Calculated properties

LiBa₂PtO₆ [P4/mmm]; DFT (r2SCAN); volume: 13.3 Å³ per atom
hollandite TiO2 [I4/m]; PET-MAD-S 1.6 (machine-learned potential); volume: 12.8 Å³ per atom [expt.: TiO2 (P42/mnm): volume 10.41 Å³/atom (diffraction)]
BaHgSn [P6₃/mmc]; SevenNet-0 (machine-learned potential); volume: 34.8 Å³ per atom [expt.: volume 33.17 Å³/atom (diffraction)]
WAu4 [I4/m]; r²SCAN+rVV10; volume: 16.8 Å³ per atom
ordered Si₀.₂₅Ge₀.₇₅ [P4̄m2]; GFN1-xTB (tight binding); volume: 23.7 Å³ per atom
Hf₂VTiO₈ [C222]; PET-OMat-S (machine-learned potential); volume: 12.9 Å³ per atom
CSe₂ [Cmce], at 4 GPa; r²SCAN+D3(BJ); volume: 22.4 Å³ per atom
CdGePAs [C2]; DFT (r2SCAN); volume: 23.8 Å³ per atom
TaIrCu₄ [F4̄3m]; optB86b-vdW; volume: 12.7 Å³ per atom
ordered LiCNSe₀.₅S₀.₅ [P1]; hybrid DFT (HSE06); volume: 22.2 Å³ per atom
BaScIn₂O₆ [R3̄]; DFT-PBEsol; volume: 15.3 Å³ per atom
BiSbTe₃ [R3m]; MS-PBEl (remark: doubtful: it relaxed to a cell whose proportions differ from the given one's by over 8%); volume: 31.6 Å³ per atom
TiNi3 [P63/mmc]; PET-OMat-S (machine-learned potential); volume: 11.7 Å³ per atom
LuBiSi2O7 [C2]; vdW-DF-cx; volume: 13.2 Å³ per atom
ZrRhAl5 [P4/mmm], -0.8% biaxial strain in the (100) plane; DFT-PBEsol; volume: 16.5 Å³ per atom
Nb3Au [Pm-3n]; DFT-PBEsol; volume: 17.3 Å³ per atom [expt.: volume 17.73 Å³/atom (diffraction)]
UCuSb [P6₃/mmc]; DFT (LDA) (remark: doubtful: this method may have relaxed the cell to another structure than the given one); volume: 18.6 Å³ per atom
wolframite-type GaTaO₄, +1% biaxial strain in the (001) plane; DFT-PBEsol; volume: 10.7 Å³ per atom
SrNiIn [Pnma]; DFT-PBEsol; volume: 22.4 Å³ per atom
H₃PS₄ [Cm]; HSE06+D3; volume: 21.4 Å³ per atom
Fe₃In [P6₃/mmc], spins parallel; DFT-PBEsol; volume: 13.3 Å³ per atom
XeC₂O₄F₂ [C2/m], at 1.5 GPa; HSE06+D3(BJ); volume: 15.9 Å³ per atom
FePtNi₃ [Cmcm]; PET-OMat-S (machine-learned potential); volume: 12.1 Å³ per atom
Sc2HfZr2Co2 [P1], -1% uniaxial strain along [100]; DFT-PBEsol; volume: 18.7 Å³ per atom
CaZrN₂ [P4/mmm], P2/m order with 67% unlike pairs; DFT-PBEsol; volume: 12.7 Å³ per atom
InZnI₃ [C2/m]; r²SCAN+rVV10; volume: 38.2 Å³ per atom
ScInPbCl₆ [P312]; DFT (r2SCAN); volume: 31.8 Å³ per atom
C₁₀H₁₄O₄Pt [P1̄]; r²SCAN+rVV10; volume: 9.0 Å³ per atom [expt.: volume 9.54 Å³/atom (200 K, diffraction)]
infinite-layer SrCuO₂, +1.5% uniaxial strain along [001]; HISS; volume: 13.2 Å³ per atom
HfTiCr4 [Pmma], -4.5% uniaxial strain along [100]; hybrid DFT (HSE06); volume: 13.6 Å³ per atom
CdGa₄Bi₄Se [R3m], at 6 GPa; MS-PBEl; volume: 28.4 Å³ per atom
Sc₃FeGa₃Ge₂ [P6̄2m], +1% biaxial strain in the (10-10) plane; DFT (r2SCAN); volume: 17.1 Å³ per atom